Calculated properties

Calculations on MgSe (P21/m) (at 1.5 GPa) with HISS+SOC yield a computed smallest direct gap of 3.132 eV. Experimentally, MgSe (zincblende, F-43m) at ambient pressure has a band gap of 4.0 eV.
Calculations on KTlInNbTe4 (I222) with PET-OMat-S (machine-learned potential) yield a volume of 37.9 Å³/atom.
Calculations on Ag2Cu3Al3 (R32) (on the lattice of Ag2Zn3Al3) with OFR2 yield a density of states within about 0.2 eV of the Fermi level of 0.335 states/eV per atom.
With optB86b-vdW, we obtain for SnGe4O9 (C2) (remark: doubtful) a hole mass (harmonic mean over directions) of 2.517 m_e.
Calculations on YZn2Ge2 (P-3m1) with MACE-MPA-0 (machine-learned potential) yield a bulk modulus of 71 GPa.
With DFT-r2SCAN, we obtain for Au2CuSbSe4 (I-42m) a density of 7.295 g/cm³, a mean distance to the nearest neighbour of 2.476 Å, a lattice constant a of 5.821 Å, a lattice constant c of 12.03 Å and a mean distance from Au to its 4 nearest neighbours of 2.577 Å.
Calculations on RuGa2 (Fddd) (+2.25% biaxial strain in the (001) plane) with DFT-HSE06 yield a computed band gap of 0.73 eV. In experiments on unstrained RuGa2 (Fddd), the band gap is 0.36 eV (polycrystal, 95% dense, Arrhenius fit of resistivity above 500 K).
With DFT-PBEsol, we obtain for Rb2NaCe3S6 (C2/m) a highest zone-centre vibration of the computed cell of 246.3 cm⁻¹, a largest spin moment on one atom of 0.895 μB and an energy of mixing from RbCeS2 and NaCeS2 in the R-3m structure of 24.50 meV/atom.
Calculations on B1 ZrC (uniaxially strained by +1% along [111]) with DFT-r2SCAN yield a lowest optical phonon at the zone centre (negative if imaginary) of 396.0 cm⁻¹.
Calculations on BeZnSe2 (Pna21) (at 3 GPa) with B1WC yield a computed band gap of 3.75 eV.
Calculations on Zr3N2 (R-3m) (at 3 GPa) with PET-OMat-S (machine-learned potential) (remark: without LO-TO splitting) yield a top optical phonon of 471 cm-1.
With EAM (force field), we obtain for Ta3ZrW2 (P4/mmm) (+3% uniaxial strain along [001]) a lowest optical phonon at the zone centre (negative if imaginary) of 77.32 cm⁻¹.
Calculations on CF5NS2 (P-1) (at 4 GPa) with DFT (LDA) yield a computed band gap of 2.89 eV.
With DFT-HSE06, we obtain for Sr4Mg2Sb3As (Cm) (remark: doubtful: it includes the strain energy of another functional's geometry) an energy of mixing from Sr2MgSb2 and Sr2MgAs2 in the Cmc21 structure of 4.342 meV/atom.
With HSE12s, we obtain for Tl2Ga2S3Se (Cm) a computed smallest direct gap of 2.381 eV.
Calculations on ZrTiGe (I4/mmm) with DFT-r2SCAN yield an energy of formation of -0.81 eV/atom.
Calculations on Be4Zn4S5Se3 (P3m1) with DFT-PBEsol yield a hole mass (harmonic mean over directions) of 0.422 m_e, a shear modulus (Hill average) of 41.61 GPa, a Young's modulus (Hill average) of 106.4 GPa, an elastic constant C11 of 135.4 GPa and an elastic constant C12 of 54.15 GPa.
With DFT-PBEsol, we obtain for SrCd2Ge2 (I4/mmm) a resistivity times mean free path, ρλ (along c) of 10.91 10⁻¹⁶ Ω m².
With DFT-PBEsol, we obtain for In4AlN4Sb (R3m) a volume of 17.1 Å³/atom.
With DFT-r2SCAN, we obtain for YAgAu2 (I4/mmm) a volume of 20.2 Å³/atom.
With r²SCAN+rVV10, we obtain for Pb2PtS6 (C2/m) a hole mass (harmonic mean over directions) of 0.396 m_e, a shear modulus (Hill average) of 22.30 GPa, a Young's modulus (Hill average) of 56.13 GPa and a Poisson's ratio (Hill average) of 0.259.
Calculations on SrAu4Ag (F-43m) with revTPSS yield an energy of formation of -0.34 eV/atom.
With DFT-r2SCAN, we obtain for Mg2YNbO6 (R3) (remark: doubtful) a hole mass (harmonic mean over directions) of 3.953 m_e.
With DFT-r2SCAN, we obtain for Heusler MnRh2Sn (Fm-3m) a lowest optical phonon at the zone centre (negative if imaginary) of 173.2 cm⁻¹.